Simulation summary

Calculations on VWSe2S2 (P3m1) with rev-vdW-DF2 yield a mean density of states in a window of roughly ±0.2 eV centred on EF of 0.598 states/eV per atom. With PBE, we obtain for intermetallic CoFePdNi5 (P4/mmm) a mean density of states in a window of roughly ±0.2 eV centred on EF of 1.335 states/eV per atom, a spin polarisation near the Fermi level of -76.99 % and a max. atomic spin moment ms of 3.108 μ_B. With AM05, we obtain for Pt6GeSi2 (P31m) (+2.25% biaxial strain in the (0001) plane, other dimensions held) a mean density of states in a window of roughly ±0.2 eV centred on EF of 0.180 states/eV per atom. Calculations on Si (I4/mmm) (initial space group I4/mmm) with RPBE yield a mean density of states in a window of roughly ±0.2 eV centred on EF of 0.396 states/eV per atom and an average band velocity magnitude at EF of 17.92 10⁵ m/s. Calculations on the rubidium manganese telluride RbMnTe2 (I-4m2) with PBEsol yield a mean density of states in a window of roughly ±0.2 eV centred on EF of 0.408 states/eV per atom, an average band velocity magnitude at EF of 3.769 10⁵ m/s, a spin polarisation near the Fermi level of 100 % and a max. atomic spin moment ms of 3.986 μ_B. Calculations on TaW3Si3Ge (Pmm2) (biaxially strained by -2.4% in the (100) plane) with PBE+SOC yield a mean density of states in a window of roughly ±0.2 eV centred on EF of 0.539 states/eV per atom. With LDA, we obtain for AgGaSeTe (Cm) (uniaxial strain ∥ [001]: -2.4%) a mean density of states in a window of roughly ±0.2 eV centred on EF of 0.418 states/eV per atom, an average band velocity magnitude at EF of 6.856 10⁵ m/s, an E(ε) − E(0) of 1.816 meV per atom and a tension-positive uniaxial stress of -1.000 GPa. Calculations on beta-Co (uniaxial strain ∥ [110]: -0.5%) with PBEsol yield a mean density of states in a window of roughly ±0.2 eV centred on EF of 1.139 states/eV per atom, an average band velocity magnitude at EF of 3.740 10⁵ m/s, a spin polarisation near the Fermi level of -73.75 %, a max. atomic spin moment ms of 1.610 μ_B, an E(ε) − E(0) of 0.306 meV per atom and a tension-positive uniaxial stress of -1.731 GPa. In the lab, Co (cubic close-packed (fcc), nanocrystalline, Fm-3m) shows an ordered moment of 1.8 μB (film, 21.6 nm, for Co, 300 K, SQUID magnetometry). With r²SCAN, we obtain for In3GaN2As2 (Pmm2) a mean density of states in a window of roughly ±0.2 eV centred on EF of 0.176 states/eV per atom. Calculations on ZnSbAsO (P4/nmm) (at 3 gigapascals) with r²SCAN yield a mean density of states in a window of roughly ±0.2 eV centred on EF of 0.113 states/eV per atom. Calculations on the tantalum niobium nitride Ta2NbN3 (P-6) with LDA (remark: doubtful) yield a mean density of states in a window of roughly ±0.2 eV centred on EF of 0.108 states/eV per atom. With r²SCAN, we obtain for Ta (Im-3m) a mean density of states in a window of roughly ±0.2 eV centred on EF of 1.254 states/eV per atom and an average band velocity magnitude at EF of 6.184 10⁵ m/s. Calculations on Pd5IrGeSi2 (Amm2) (+1.5% biaxial strain in the (010) plane) with r²SCAN yield a mean density of states in a window of roughly ±0.2 eV centred on EF of 0.343 states/eV per atom, an E(ε) − E(0) of 2.708 meV per atom and an average in-plane stress (tensile positive) of 2.233 GPa. Calculations on the tin cadmium selenide SnCdSe2 (P4mm) with rev-vdW-DF2 yield a mean density of states in a window of roughly ±0.2 eV centred on EF of 0.221 states/eV per atom and an average band velocity magnitude at EF of 4.412 10⁵ m/s. With vdW-DF2, we obtain for HfTi4C2N3 (R3m) (biaxially strained by +0.5% in the (0001) plane) a mean density of states in a window of roughly ±0.2 eV centred on EF of 0.306 states/eV per atom. Calculations on intermetallic LaHg (Pm-3m) (same cell size and shape as LaZn) with r²SCAN yield a mean density of states in a window of roughly ±0.2 eV centred on EF of 1.236 states/eV per atom and an average band velocity magnitude at EF of 3.971 10⁵ m/s.